| compound | space group | system | theory | result | expt. |
|---|---|---|---|---|---|
| MgZnO2 | P4/mmm | - | PBEsol | calculated band gap 1.52 eV | MgZnO2 (alloy, P63mc): band gap 4.5 eV (film) |
| ZrV2Al2 | P4/mbm | - | MACE-MPA-0 (machine-learned potential) | Hill shear modulus 42.40 GPa; aggregate Young's modulus Y (VRH) 114.6 GPa; C11 172.6 GPa; C12 137.2 GPa; C13 112.0 GPa; C33 129.3 GPa | - |
| IrN2 | P21/c | - | B3LYP+SOC | wavenumber of the lowest-lying optical phonon at the Brillouin zone centre (negative if imaginary) 174.8 cm^-1 | - |
| AuNb4C2S | P-6m2 | - | MACE-MPA-0 (machine-learned potential) | wavenumber of the lowest-lying optical phonon at the Brillouin zone centre (negative if imaginary) 58.96 cm^-1 | - |
| half-Heusler SnIrTa | - | - | r2SCAN | hole conductivity effective mass (directional harmonic mean) 0.682 m0 | - |
| Mg3ZnSi4O12 | C2 | - | r2SCAN | average electron effective mass 0.50 m0 | - |
| GaPtNb6 | Pm-3 | - | PET-OMat-S (machine-learned potential) | Hill shear modulus 60.09 GPa; aggregate Young's modulus Y (VRH) 160.8 GPa; C11 292.9 GPa; C12 101.4 GPa; C44 43.58 GPa; VRH Poisson's ratio 0.338 | - |
| NiZrGe | Pnma | in the TiNiGe lattice | vdW-DF2 | N(E) within ~0.4 eV of EF 0.432 states/eV per atom | - |